Calculated properties

Task: estimate the HSE06 result for K3NiO2 (P41212).
Answer: lattice constant a 6.045 Å and lattice constant c 13.98 Å
Measurements on it find a = 6.034, c = 14.062 Å (303 K, powder X-ray diffraction).

Task: estimate the PBEsol result for Pd_Ag in Mg3La4Ag (P4/mmm) (1/4 substitution).
Answer: substitution energy -0.96 eV

Task: estimate the HISS result for a Mn2Fe3Al4(10-10) slab (P-3m1) (t_film = 7.1 Å).
Answer: net moment 1.71 μB per atom

Q: What does r2SCAN give for a BaPdAg2Ga4(10-10) slab (R-3m) (t_film = 3.8 Å)?
A: The mean distance to the nearest neighbour is 2.622 Å, the distance between the film's outermost nuclei is 4.627 Å and the shortest distance between two atoms is 2.442 Å.

Task: estimate the r2SCAN result for MgAg14Al (Amm2) (remark: doubtful).
Answer: density of states within about 0.4 eV of the Fermi level 0.294 states/eV per atom

Task: estimate the DD-PBE0 result for Sn_Ga (site 4 of 5) in ordered In0.375Ga0.625Se (P3m1) (1/15 substitution) (remark: doubtful).
Answer: calculated widest gap near the Fermi level 0.639 eV and net spin moment of the cell 1 μB

Task: estimate the HISS result for a Ba2UCuO6(100) slab (I4/m) (t_film = 11.4 Å) (remark: doubtful).
Answer: calculated band gap 0.00 eV

Task: estimate the PET-OMAD-S (machine-learned potential) result for SrRhZn (P4/nmm).
Answer: elastic constant C44 22.76 GPa, Poisson's ratio (Hill average) 0.217, longitudinal speed of sound in a polycrystal 3.392 km/s, transverse speed of sound in a polycrystal 2.040 km/s and elastic Debye temperature 235.6 K

Q: What does MS-B86bl give for a KRh2P2(100) slab (I4/mmm) (t_film = 3.9 Å) (remark: doubtful: it includes the strain energy of another functional's geometry)?
A: The surface energy is 1.03 J/m².

Task: estimate the HISS result for a BaFeTeO6(11-20) slab (P312) (t_film = 7.6 Å).
Answer: calculated band gap 0.40 eV

Task: estimate the HSE06 result for a Hf6CN2(11-20) slab (P-31m) (t_film = 5.6 Å).
Answer: density of states within about 0.2 eV of the Fermi level 0.811 states/eV per atom

Q: What does r2SCAN+rVV10 give for a Co5NiAl6(100) slab (P2/m) (t_film = 6.0 Å)?
A: The density of states within about 0.2 eV of the Fermi level is 0.596 states/eV per atom.

Task: estimate the PBEsol result for Y3Ir2In4 (P-6).
Answer: bulk modulus 96 GPa

Q: What does r2SCAN give for a BaCoF6(11-20) slab (R-3m) (t_film = 7.3 Å)?
A: The largest spin moment on one atom is 3.445 μB.

Q: What does HSE06 give for Y3PdIn5 (P31m)?
A: The density of states within about 0.4 eV of the Fermi level is 0.262 states/eV per atom.

Task: estimate the r2SCAN result for Li2Cu2TiS4 (I-42m).
Answer: energy of formation -1.18 eV per atom

Task: estimate the HSE06 result for the (001) surface of GaS (Pnnm) (10.9 Å film).
Answer: calculated band gap 2.08 eV
When bulk GaS (phase not stated) is measured, the band gap is 2.5 eV (indirect, bulk).

Q: What does BEEF-vdW give for an atomically thin sheet of arsenic trioxide (C2) (layer count 2)?
A: The hole mass (harmonic mean over directions) is 1.162 m_e.

Task: estimate the PBEsol result for CaSb (P63/mmc).
Answer: energy of formation -0.91 eV per atom

Q: What does MS-PBEl give for Pd_V in VCo3 (Pm-3m) (1/8 substitution) (remark: doubtful: it includes the strain energy of another functional's geometry)?
A: The substitution energy is 2.86 eV.

Task: estimate the HSE03 result for a (001)-oriented film of MgV5Ru6 (~13 Å thick ({110} of the parent cubic lattice), outermost Ru replaced by Os).
Answer: work function 5.14 eV

Q: What does HSE06 give for neutral Al_Zn in LaZnAl (Pnma) (24-atom supercell)?
A: The density of states within about 0.4 eV of the Fermi level is 0.458 states/eV per atom.

Task: estimate the HSE06 result for a (11-20)-oriented film of BaGeAs (~9 Å thick, outermost As replaced by Al).
Answer: calculated band gap 0.00 eV

Q: What does AM05 give for Ga_In in D019 Ti3In (P63/mmc) (1/6 substitution) (remark: doubtful: it includes the strain energy of another functional's geometry)?
A: The substitution energy is -0.63 eV.